DFT results

Crystal; Space group; System; Functional; Remark; Result; experiment
(1 1 0)-oriented delta-titanium hydride surface; -; 13.9-Å-thick slab; DFT-r2SCAN; -; specific surface energy 1.72 J/m²; -
Na8Mg3InPb4; P-6m2; -; PET-OMAD-S (machine-learned potential); -; bulk modulus B0 20 GPa; -
WMoTeSe3; -; sheet; HSE06@PBE; -; calculated energy band gap 1.84 eV; -
triclinic Rb3AgAu2C6N6; P-1, triclinic; -; PET-OMat-S (machine-learned potential); -; "Voigt–Reuss–Hill shear modulus 3.34 GPa; Young's modulus (Voigt–Reuss–Hill average) 9.04 GPa; Γ-point frequency of the computational cell's topmost phonon branch 2182 cm-1; ΔH_mix relative to RbAuC2N2 (R-3) and RbAgC2N2 (R-3) -1.085 meV/atom"; -
(1 0 1)-oriented tetragonal CaFe2P2 surface; I4/mmm, tetragonal; 7.1-Å-thick slab; vdW-DF; doubtful; DOS within ~0.2 eV of EF 1.083 states/eV per atom; -
α-SnO; P4/nmm; sheet, 3 layers; LDA (VWN); -; calculated energy band gap 0.54 eV; SnO (P4/nmm): optical gap = 4.2 eV (nanostructure, 1 layer, electron energy-loss onset)
tetragonal ordered FeSe0.5Te0.5; P4mm, tetragonal; -; rev-vdW-DF2; -; calculated energy band gap 0.00 eV; -
(1 1 0)-oriented tetragonal TaTiC2 surface; P4/mmm, tetragonal; 8.8-Å-thick slab; DFT-PBEsol; -; specific surface energy 1.78 J/m²; -
Ga3AsPN; P21; -; PW91; doubtful: it includes the strain energy of another functional's geometry; ΔH_mix relative to Ga3P2N (Cmc21) and Ga3As2N (Cmc21) 2.790 meV/atom; -
(1 0 0)-oriented orthorhombic VSnO4 surface; Cmmm, orthorhombic; 13.0-Å-thick slab; DFT-PBEsol; -; highest spin moment of any atom 0.756 Bohr magnetons; -
tantalum carbide; -; thin (110)-oriented layer, approximately 9 Å thick, with V on the outermost Ta sites; DFT-PBE; -; work function 4.41 eV; -
(10-10)-oriented wurtzite aluminum nitride surface; -; 13.5-Å-thick slab; PBE+D3; doubtful: it includes the strain energy of another functional's geometry; specific surface energy 2.60 J/m²; -